At the vdW-DF3-opt2 level, HfTaSe$_{4}$ in No. 164 shows an average volume per atom of 23.1 A^3/atom. At the r2SCAN level, Fe$_{2}$Co$_{2}$Pd$_{3}$ in No. 160 (+0.8% biaxial strain in the (0001) plane) shows an average volume per atom of 13.4 A^3/atom. At the HSE06 level, Fe$_{4}$CoNi$_{15}$ in No. 123 shows an average volume per atom of 11.2 A^3/atom. According to r²SCAN+D3(BJ)-ATM, C2Cl16Si6 in P-1 has an average volume per atom of 24.7 A^3/atom. In experiments on Ni3Sn (P63/mmc) at ambient pressure, the volume is 12.89 Å³/atom (diffraction). At the PET-OMat-S (machine-learned potential) level, hexagonal Ni$_{3}$Sn (at 8 GPa) shows an average volume per atom of 12.3 A^3/atom. In experiments on C16H6F4N2O2 (P21/c), the volume is 10.29 Å³/atom (100 K, diffraction). At the r²SCAN+D3(BJ) level, C16H6F4N2O2 in P21/c shows an average volume per atom of 10.0 A^3/atom. At the vdW-DF2 level, Sn4SO7 in R3 shows an average volume per atom of 14.0 A^3/atom. In the lab, unstrained SnTe (Fm-3m) shows a volume of 31.55 Å³/atom (diffraction). At the r²SCAN+rVV10 level, SnTe (tin telluride) in No. 62 (+1.6% biaxial strain in the (100) plane) shows an average volume per atom of 33.2 A^3/atom. At the HSE06 level, Al$_{2}$PAs in No. 160 (-2.4% biaxial strain in the (10-10) plane) shows an average volume per atom of 20.9 A^3/atom. According to optPBE-vdW, GdPd$_{2}$Si$_{2}$ in No. 139 has an average volume per atom of 17.6 A^3/atom. According to r2SCAN, VCoGe in F-43m has an average volume per atom of 13.6 A^3/atom. At the PBEsol level, MnCo2InN in P4/mmm shows an average volume per atom of 11.2 A^3/atom.